formula  symmetry  case  experiment  method  remark  result
cubic HgTe  F-43m, No. 216  uniaxial strain ε = -1.5% along [110]  -  TM  -  energy relative to the unstrained structure 0.660 meV per atom; stress along the uniaxial loading direction (positive for tension) -0.435 GPa
Au2AgCu  P4/mmm, No. 123  -  -  DFT (PBEsol)  -  lowest zone-center optical phonon frequency (negative if imaginary) 71.54 cm^-1; ρab (phonon-limited, 300 K) 2.504 μΩ-cm; c-axis electron-phonon resistivity at 300 K 3.199 μΩ-cm; electron-phonon coupling strength λ 0.165; mean free path of electrons at 300 K 34.44 nm
RbCrF6  R-3, No. 148  under biaxial strain of -3.6% in the (0001) plane, other dimensions fixed  -  mBJ  -  highest spin moment of any atom 0.820 μB
Ca4Pd4ZnAg  C2/m, No. 12  -  -  optPBE-vdW  -  formation energy from the elements -0.7 eV atom⁻¹
AgInGa4S4Se4  P-42m, No. 111  applied [110]–[001] shear of +0.75%  -  r2SCAN+D4  -  energy relative to the unstrained structure 0.078 meV per atom; shear stress τ 0.141 GPa
CuHg2InTeS3  P1  -  -  r2SCAN meta-GGA  -  atomic volume 26 Å^3/atom
Ti2WIn  P4/mmm, No. 123  +3% strain along the [110] axis, no transverse cell relaxation  -  r2SCAN meta-GGA  without LO-TO splitting  highest phonon wavenumber at q = 0 (without LO–TO splitting) 287 cm^-1
Ca2SrO3  P-3m1, No. 164  -  -  HSE06 hybrid DFT  -  computed lowest direct bandgap 5.311 eV
Sc2Co3Ga  R-3m, No. 166  at 2.5 gigapascals  -  HSE03  -  atomic volume 14 Å^3/atom
MgSnO3  R32, No. 155  -  -  DFT (PBEsol)  -  c33 260.9 GPa; c44 79.98 GPa; ν (Hill average) 0.283; aggregate compressional wave velocity VP 6.885 km/s; transverse elastic wave velocity in the polycrystal 3.785 km/s; θD from the mean sound velocity 559.6 K
Mg2BeP2  P3m1, No. 156  -  -  PET-OMAD-S (machine-learned potential)  -  G_Hill 28.11 GPa; Hill Young's modulus EH 73.01 GPa; c11 110.3 GPa; c12 18.24 GPa; c13 47.53 GPa; c33 98.78 GPa
ordered Sn0.25Si0.75O2  Immm, No. 71  -  -  DFT (PBEsol)  without LO-TO splitting  highest phonon wavenumber at q = 0 (without LO–TO splitting) 911 cm^-1
KBaBO3  C2/m, No. 12  -  -  r2SCAN meta-GGA  -  computed E_gap 4.1 eV
CaGa2As2O7  R32  -  -  r2SCAN meta-GGA  -  atomic volume 15 Å^3/atom
HgCN2  P2_1/c, No. 14  -  a = 5.552 Å (diffraction by Liu et al., on the paper's own axes)  r2SCAN+rVV10  -  unit cell dimension a 5.484 Å; unit-cell edge length b 6.995 Å; unit cell dimension c 6.722 Å; mass per unit volume 6.653 g cm⁻³; mean nearest-neighbor separation 1.435 Å; conventional unit-cell parameter β 111.3 deg
VZnAl2  I-4m2  -  -  r2SCAN meta-GGA  -  N(E) within ~0.2 eV of EF 0.510 states/eV per atom; mean Fermi velocity ⟨vF⟩ 3.633 10⁵ m/s